Q: What does DFT-PBEsol give for chalcopyrite silver aluminum selenide in I-42d, No. 122?
A: The calculated band gap is 1.08 eV.
Experiment gives AgAlSe2 (I-42d) a band gap of 2.55 eV.

Task: estimate the DFT-PBE result for BaCdBiF in P4/nmm, No. 129 (remark: doubtful: the gap is so narrow that the bands may be inverted).
Answer: mean electron effective mass 0.17 electron masses

Q: What does DFT-PBE give for LiSbS2 in P4/mmm, No. 123?
A: The formation energy is -0.62 eV per atom.

Q: What does DFT-PBEsol give for ZnGeAsP in I212121, No. 24 (1 + 1 superlattice)?
A: The density is 4.833 g/cm³, the mean distance to the nearest neighbour is 2.370 Å, the lattice constant a is 5.508 Å, the lattice constant b is 5.554 Å, the lattice constant c is 10.96 Å and the mean distance from P to its 4 nearest neighbours is 2.351 Å.

Task: estimate the DFT-PBE result for ordered GaSb0.5As0.5 in P-4m2, No. 115 (3 + 3 superlattice).
Answer: density 5.211 g/cm³, mean distance to the nearest neighbour 2.581 Å, lattice constant a 4.236 Å, lattice constant c 17.91 Å, mean distance from As to its 4 nearest neighbours 2.532 Å and mean distance from Sb to its 4 nearest neighbours 2.653 Å

Q: What does DFT (LDA) give for a two-dimensional crystal of ScSbSeTe2 (two layers, turned 180°, Te over Se)?
A: The calculated band gap is 0.00 eV.

Q: What does r²SCAN+D3(BJ) give for a two-dimensional crystal of ordered In0.5Ga0.5S0.5Se0.5 (two layers, turned 180°, S over Ga) (remark: doubtful)?
A: The ionization potential is 5.54 eV.

Task: estimate the DFT-r2SCAN result for a sheet of TaS2 (remark: doubtful: it includes the strain energy of another functional's geometry).
Answer: formation energy -1.21 eV per atom

Task: estimate the DFT-r2SCAN result for AlAs in P63mc (remark: doubtful: it includes the strain energy of another functional's geometry).
Answer: formation energy 0.28 eV per atom
Measurements on AlAs (F-43m) find a formation enthalpy of -28 kcal/mol.

Q: What does revPBE give for MgCdSe2 in I-42d?
A: The volume is 29.2 Å³ per atom.

Q: What does DFT-PBEsol give for a two-dimensional crystal of molybdenum diselenide (two layers, turned 180°, Se over Se)?
A: The ionization potential is 5.34 eV.

Q: What does DFT (LDA) give for Fe4CoNiPt2 in Pmmm, No. 47 (1 + 1 superlattice)?
A: The net magnetic moment is 1.59 μB per atom.

Q: What does DFT-PBEsol give for ordered Mg0.25Zn0.25Cd0.5Te in Pmm2, No. 25 (1 + 1 superlattice)?
A: The bulk modulus is 42 GPa.

Q: What does r²SCAN+D3(BJ) give for a two-dimensional crystal of germanium diselenide (two layers, turned 180°, Se over a deeper Se)?
A: The electron affinity is 5.77 eV.

Q: What does PBE+D3(BJ) give for a two-dimensional crystal of indium sulfide?
A: The ionization potential is 6.86 eV.

Q: What does DFT-PBEsol give for SrEuTl4 in P-6m2 (1 + 1 superlattice)?
A: The net magnetic moment is 1.17 μB per atom.